| crystal | symmetry | system | functional | remark | result | observed |
|---|---|---|---|---|---|---|
| discandium carbide | No. 164 | ε_biax = -2.25% in the (0001) plane | rVV10 | - | volume 17.3 Å³ per atom | - |
| AgYSe2 | No. 113 | - | r²SCAN | - | lowest optical phonon at the zone centre (negative if imaginary) 37.09 cm⁻¹ | - |
| Al2Cu2AgRh3 | No. 47 | - | LDA (VWN) | - | density of states within about 0.2 eV of the Fermi level 0.366 states/eV per atom | - |
| Sc2Co4MgZn | Amm2 | - | HISS | - | volume 13.3 Å³ per atom | - |
| Co3RuAg6Cu6 | Pm | -0.5% uniaxial strain along [100] | r²SCAN | doubtful | energy relative to the unstrained cell 0.126 meV/atom; uniaxial stress, positive in tension -0.730 GPa | - |
| Cu2Sb-type manganese aluminum germanide | No. 129 | ε_biax = -0.75% in the (001) plane | GGA-PBEsol | - | strain normal to the (001) plane 0.451 % | - |
| NbNaS2 | No. 187 | - | GGA-PBEsol | - | volume 17.6 Å³ per atom | NbNaS2 (P63/mmc): volume = 17.81 Å³/atom (diffraction) |
| FePd2 | Pnma | - | EAM (force field) | - | lowest optical phonon at the zone centre (negative if imaginary) 57.10 cm⁻¹ | - |
| Cu2ZnGeS3Te | Cm | - | optPBE-vdW | - | calculated band gap 0.17 eV | - |
| Al4ZrGeS10 | Amm2 | +0.5% biaxial strain in the (100) plane | GLLB-SC | - | calculated band gap 1.45 eV | - |
| Co5Al6 | Immm | +1.6% uniaxial strain along [100] | HSE | - | density of states within about 0.4 eV of the Fermi level 0.254 states/eV per atom; energy relative to the unstrained cell 3.140 meV/atom; uniaxial stress, positive in tension 5.146 GPa | - |
| cubic mercury(II) telluride | No. 216 | - | MACE-MPA-0 (machine-learned potential) | - | volume 37.1 Å³ per atom | volume = 33.85 Å³/atom (diffraction) |
| cubic Laves phase Fe2Zr | - | - | GGA-PBEsol | - | lattice constant a 6.918 Å; density 8.141 g/cm³; mean distance to the nearest neighbour 2.587 Å; shortest distance from Fe to its first shell of neighbours 2.446 Å; longest distance from Fe to its first shell of neighbours 2.446 Å | a = 7.074 Å (C15 Laves, polycrystal, X-ray diffraction), density = 7.69 g/cm³ |
| O3-type sodium cobalt oxide | - | - | r²SCAN | - | lattice constant a 2.884 Å; lattice constant c 15.45 Å; density 5.100 g/cm³; mean distance to the nearest neighbour 2.027 Å | a = 2.88, c = 15.58 Å (rhombohedral, ABCABC oxygen packing, powder) |
| ordered MgMnS1.5Se0.5 | No. 166 | - | r²SCAN | not the ground state | density 3.791 g/cm³; mean distance to the nearest neighbour 2.623 Å; lattice constant a 3.722 Å; lattice constant c 36.55 Å; mean distance from the Mn site to its 6 nearest neighbours 2.653 Å | - |
| calcium metastannate | No. 148 | - | r2SCAN+rVV10 | - | volume 13.3 Å³ per atom | volume = 13.29 Å³/atom (diffraction) |
| Hg8Mg | No. 139 | - | HSE | - | density of states within about 0.2 eV of the Fermi level 0.297 states/eV per atom | - |
| ordered Sb0.5P0.5As2Al2 | No. 44 | at a pressure of 8 GPa | GGA-PBEsol | - | volume 21.8 Å³ per atom | - |
| KLiCdS2 | C2/m | - | LDA | - | mean electron effective mass 0.26 electron masses | - |
| Co2Se | No. 63 | in the Co2Te lattice | r2SCAN+rVV10 | - | net magnetic moment 1.08 μB per atom | - |
| Mn2Sr3O7 | No. 139 | - | r²SCAN | - | largest spin moment on one atom 2.760 μB | - |
| Fe2Pd12ZnHg | I4/mmm | no spin | SOGGA11 | - | density of states within about 0.4 eV of the Fermi level 1.532 states/eV per atom | - |
| SnAuAg | No. 216 | - | HSE | doubtful: it includes the strain energy of another functional's geometry | formation energy -0.05 eV per atom | - |
| NbGaF8 | No. 65 | - | GW (G₀W₀@PBEsol) | - | onset of strong absorption (10 per μm) 8.751 eV; reflectance at 589 nm 3.950 %; refractive index at 589 nm 1.496; extinction coefficient at 589 nm 0.000; refractive index at 193 nm 1.595; extinction coefficient at 193 nm 0.000 | - |
| Cd2Ni3Pt3 | No. 47 | - | r²SCAN | - | density of states within about 0.2 eV of the Fermi level 0.642 states/eV per atom; spin polarisation near the Fermi level -47.04 %; shear modulus (Hill average) 63.38 GPa; Young's modulus (Hill average) 170.3 GPa; largest spin moment on one atom 0.783 μB; Poisson's ratio (Hill average) 0.343 | - |
| Sr2BaS3 | No. 15 | - | HSE | - | density 3.860 g/cm³; mean distance to the nearest neighbour 3.031 Å; lattice constant a 7.557 Å; lattice constant b 13.09 Å; lattice constant c 7.540 Å; β of the conventional cell 109.4 ° | - |
| vanadium(IV) oxide | No. 60 | - | GGA-PBEsol | - | density of states within about 0.4 eV of the Fermi level 0.490 states/eV per atom; spin polarisation near the Fermi level 86.52 % | - |
| Sc4AgNi2Mg | R-3m | - | HSE | - | volume 18.4 Å³ per atom | - |
| magnesium tetraboride | No. 62 | ε_biax = +2.4% in the (001) plane | r2SCANh | - | calculated smallest direct gap 1.034 eV | - |
| YPS | No. 62 | - | HSE | doubtful: it includes the strain energy of another functional's geometry | formation energy -1.74 eV per atom | - |
| HgZn3S2Se2 | R3m | -1% biaxial strain in the (0001) plane | mBJ | - | calculated smallest direct gap 1.293 eV | - |
| ordered Si0.25Ge0.75 | No. 122 | - | PET-OMat-S (machine-learned potential) | - | volume 22.9 Å³ per atom | - |